Computed values

In the lab, CuAsS (Pnma) shows a formation enthalpy of -64.3 kJ/mol (at 298 K, by electromotive force measurements). With DFT-PBE, we obtain for lautite (CuAsS) in Pnma, #62 a formation energy from the elements of -0.18 eV per atom.
With GW (G0W0 from PBE), we obtain for In<sub>2</sub>Al<sub>2</sub>S<sub>3</sub>Se in Pm, #6 a calculated band-gap energy of 2.06 eV.
Calculations on a (110)-oriented surface of rock-salt barium sulfide in Fm-3m, #225 (6.8 Å film) with DFT-PBE yield a specific surface energy of 0.72 J m⁻².
Calculations on a (001)-oriented surface of cubic scandium nitride (20.3 Å film) with DFT-PBEsol yield a density of states N(E) averaged over approximately E<sub>F</sub> ± 0.2 eV of 0.018 states/eV per atom.
Calculations on a (010)-oriented surface of Fe<sub>3</sub>Ni<sub>2</sub> in Fmmm, #69 (5.6 Å film) with DFT-PBEsol yield a mean nearest-neighbour distance of 2.395 Å, a z<sub>max</sub> − z<sub>min</sub> of the slab's atomic positions of 3.818 Å and a shortest nearest-neighbor distance of 2.360 Å.
With DFT (LDA), we obtain for a (010)-oriented surface of YNiC<sub>2</sub> in Amm2, #38 (6.7 Å film) (remark: doubtful: it includes the strain energy of another functional's geometry) a specific surface energy of 2.60 J m⁻².
With DFT-r2SCAN, we obtain for scandium aluminate in R32, #155 a lattice parameter a of 5.075 Å and a c of 13.58 Å.
Calculations on P substituting for S in a sheet of WS2 (1 in 24) with RPBE (remark: doubtful) yield a WF of 5.55 eV.